Computed values

## Ag$_{4}$OSe (P4mm)
DFT-HSE06 results
theoretical band gap: 1.82 eV

## alpha-SnSe (Pnma), +1.6% strain along [100], no Poisson relaxation
GW (G₀W₀@r2SCAN) results
theoretical smallest direct gap: 1.452 eV
lab value: unstrained SnSe (orthorhombic layered Pmcn, Pnma): smallest direct gap 1.05 eV (300 K, polarised white-light reflection/transmission)

## Sn$_{2}$GeSi (I$\bar{4}$2d)
HISS results
volume: 27.4 Å³/atom

## AgYTeSe (Cmm2)
r2SCAN+D3(BJ)-ATM results
mean electron mass: 0.43 m_e

## GaIn$_{2}$N$_{2}$As (P3m1), shear strain of +3% between the [1$\bar{1}$00] and [11$\bar{2}$0] directions
DFT-PBEsol results
density of states within about 0.2 eV of the Fermi level: 0.095 states/eV per atom
energy relative to the unstrained cell: 2.597 meV/atom
shear stress: 1.509 GPa

## MgSb$_{2}$ (Pna2$_{1}$)
DFT-PBEsol results
mean electron mass: 0.46 m_e

## Ca2ReNi2 (C2/m)
DFT-PBEsol results
energy of formation: 0.15 eV/atom

## TiBe$_{5}$ (P6/mmm)
DFT-HSE06 results
elastic constant C33: 309.4 GPa
elastic constant C44: 178.8 GPa
Poisson's ratio (Hill average): 0.113
longitudinal speed of sound in a polycrystal: 10.73 km/s
transverse speed of sound in a polycrystal: 7.087 km/s
elastic Debye temperature: 1099 K